DFT results

1. TiHfSi$_2$O$_8$ (I$\bar{4}$m2), in the HfSnSi$_2$O$_8$ lattice: HSE06 computed energy gap 3.96 eV
2. AlNiTi (P3m1): MACE-MPA-0 (machine-learned potential) volume 14.1 Å^3/atom
3. HfO$_2$ (P4$_2$/nmc): LDA E − E(P21/c) 38.18 meV atom⁻¹
4. ZnAuLa$_2$ (P4/mmm), (001) in-plane biaxial strain of +2.4%: PBE perpendicular strain ε$_⊥$ along the (001) normal -2.721 %
5. simple cubic Bi: PBEsol volume 33.4 Å^3/atom [experiment: Bi (R-3m): volume = 35.39 Å³/atom (diffraction)]
6. NbTi$_2$CN$_2$ (I4mm), in the Hf$_2$NbCN$_2$ lattice: r2SCAN computed energy gap 0.00 eV
7. HfSiO$_4$ (Cmmm): LDA volume 9.9 Å^3/atom [experiment: HfSiO4 (I41/amd): volume = 10.73 Å³/atom (diffraction)]
8. orthorhombic tridymite (SiO$_2$) (C222$_1$): PBE (remark: doubtful) hole effective mass m$_h$* harmonically averaged over directions 2.362 m_e
9. AlPb$_2$SbO$_6$ (P4/mmm): MACE-MPA-0 (machine-learned potential) K$_0$ 145 GPa
10. SnGeO4 (Pnc2), +3% biaxial strain in the (001) plane: r2SCAN electron effective mass m* 0.18 m_e
11. In$_2$YN$_3$ (C2/c), (001) in-plane biaxial strain of -1.5%: PBEsol computed min. direct gap 1.202 eV
12. Fe (Fm$\bar{3}$m): PBEsol (remark: doubtful) near-Fermi-level density of states (DOS, window half-width ≈ 0.2 eV) 1.630 states/eV per atom, Fermi-surface average of v$_F$ 3.737 10⁵ m/s
13. HfZrCrN$_3$ (I4mm): PBEsol density ρ 9.285 g/cm³, mean nearest-neighbor separation 2.111 Å, a 3.144 Å, c 13.16 Å, mean Zr-site bond distance (CN = 6) 2.229 Å
14. In (P6/mmm): PBEsol density ρ 7.238 g/cm³, mean nearest-neighbor separation 3.021 Å, a 3.173 Å, c 3.021 Å, mean In-site bond distance (CN = 8) 3.135 Å [experiment: In (face-centred tetragonal, I4/mmm): density = 7.3 g/cm³ (293.2 K)]
15. ordered W$_{0.875}$Mo$_{0.125}$ (C2/m), (001) in-plane biaxial strain of +2.4%: GFN1-xTB (tight binding) volume 17.7 Å^3/atom
16. BNbO4 (I41/amd): r²SCAN+D3(BJ) volume 8.8 Å^3/atom [experiment: volume = 8.81 Å³/atom (diffraction)]
17. Zr$_2$SrBaO$_6$ (Fm$\bar{3}$m): LDA (remark: doubtful) hole effective mass m$_h$* harmonically averaged over directions 1.206 m_e
18. CdAgMg$_2$ (Fm$\bar{3}$m), external pressure of 4 GPa: revPBE+D3(BJ) volume 17.3 Å^3/atom
19. Sn$_3$TiMg$_2$O$_{10}$ (Cm), (001) in-plane biaxial strain of +1.5%: LDA computed energy gap 2.54 eV
20. In$_2$B$_3$N$_5$ (Fmm2), external pressure of 1.5 GPa: SCAN electron effective mass m* 0.49 m_e
21. ordered Co$_2$Si$_{0.75}$Ge$_{0.25}$ (Pm), NM calculation: PBEsol a 4.840 Å, cell length b 3.686 Å, c 7.027 Å, density ρ 8.323 g/cm³, mean nearest-neighbor separation 2.294 Å
22. theta-Al$_2$O$_3$, (001) in-plane biaxial strain of -2%: HSE06@PBE computed energy gap 6.70 eV [experiment: unstrained Al2O3 (θ, C2/m): band gap = 7.4 eV]
23. 2H-WSSe (P63mc): PET-OMat-S+D3(BJ) (machine-learned potential) volume 18.7 Å^3/atom
24. HgZnS2 (P3m1), -2.4% biaxial strain in the (0001) plane: PET-OMat-S+D3(BJ) (machine-learned potential) volume 21.8 Å^3/atom